Simulation summary

Q: What does SG4 give for trimagnesium dinitride (Mg3N2) in No. 194 (-1.5% isotropic strain within the (0001) plane)?
A: The atomic volume is 12 Å³ per atom.

Q: What does DFT (LDA) give for MoReSi in P-62m?
A: The atomic volume is 14 Å³ per atom.

Q: What does DFT-PBEsol give for aluminium monoxycarbide (Al2CO) in No. 115?
A: The atomic volume is 11 Å³ per atom.

Task: estimate the DFT-HSE06 result for TeO2 in C2 (remark: doubtful: it relaxed to a cell whose proportions differ from the given one's by over 8%).
Answer: atomic volume 16 Å³ per atom
As measured, TeO2 (P41212) has a volume of 14.66 Å³/atom (diffraction).

Q: What does rMS-RPBEl give for W3Ru in Pm-3n?
A: The atomic volume is 15 Å³ per atom.

Task: estimate the DFT (LDA) result for RbSnInBr4Cl2 in C2 (-2.4% biaxial strain in the (001) plane).
Answer: atomic volume 34 Å³ per atom

Q: What does DFT-HSE06 give for NaBaLaWO6 in No. 216?
A: The atomic volume is 16 Å³ per atom.

Q: What does vdW-DF-C09 give for MgZn4Se3Te2 in No. 8?
A: The atomic volume is 25 Å³ per atom.

Q: What does AM05 give for Mg2SiGeP4 in No. 82?
A: The atomic volume is 22 Å³ per atom.

Task: estimate the DFT (LDA) result for NbRuZn2 in No. 123.
Answer: atomic volume 14 Å³ per atom

Q: What does DFT-PBEsol give for Zn3Al in No. 12?
A: The atomic volume is 15 Å³ per atom.

Task: estimate the DFT-PBEsol result for Pb3ZnS3Te in No. 6.
Answer: atomic volume 31 Å³ per atom